Calculated properties

DFT (PBE) run on w-BN (space group P63mc) finished: volume per atom = 6.0 A^3/atom; vs experimental value: BN (F-43m): volume 5.91 Å³/atom (diffraction)
DFT (PBE) run on SnSi4Ge5 (space group #160) finished: ΔEf = 0.07 eV atom⁻¹
DFT (PBEsol) run on CoNiGe2 (space group #31), +2.25% shear strain between [001] and [010] finished: N(E) within ~0.2 eV of EF = 0.372 states/eV per atom, elastic strain energy = 2.608 meV per atom, τ_shear = 2.879 GPa
rigid-ion Morse (force field) run on fresnoite (Ba2TiSi2O8), -0.75% biaxial strain in the (100) plane finished: volume per atom = 14.5 A^3/atom; vs experimental value: unstrained Ba2TiSi2O8 (P4bm): volume 14.55 Å³/atom (diffraction)
LAK run on lepidocrocite (HFeO2) (space group Cmcm), at 10 GPa (remark: not the ground state) finished: maximum local spin moment = 4.198 Bohr magnetons; vs experimental value: HFeO2 (α (goethite), Pnma) at ambient pressure: ordered moment 4 μB (for Fe)
rev-vdW-DF2 run on boron arsenide (BAs) (space group #194) finished: theoretical density = 3.911 g cm⁻³, mean NN distance = 1.956 angstrom, a = 3.388 angstrom, avg. NN distance at the As site (3 neighbors) = 1.956 angstrom; vs experimental value: BAs (F-43m): density 5.22 g/cm³
DFT (PBEsol) run on Mo3Fe3GaGe (space group #6) (remark: doubtful: it includes the strain energy of another functional's geometry) finished: ΔEf = 0.01 eV atom⁻¹
PBE+U run on KAlCrO4 (space group Imm2) finished: maximum local spin moment = 1.990 Bohr magnetons
GFN1-xTB (tight binding) run on SnSi6C7 (space group #160), at 4 GPa finished: hole effective mass (harmonic mean over directions) = 1.232 m₀
PBE+D3(BJ) run on In4Al2P3Sb3 (space group #8), +1.5% biaxial strain in the (001) plane finished: calculated Eg = 0.00 eV
rSCAN run on TaCuBr2F (space group #47) (remark: doubtful: it includes the strain energy of another functional's geometry) finished: ΔEf = -0.73 eV atom⁻¹
HSE06@PBE run on Ag2ZnHgAs2S6 (space group #1), on the lattice of Ag2CdHgAs2S6 finished: calculated direct gap Eg,dir = 2.535 eV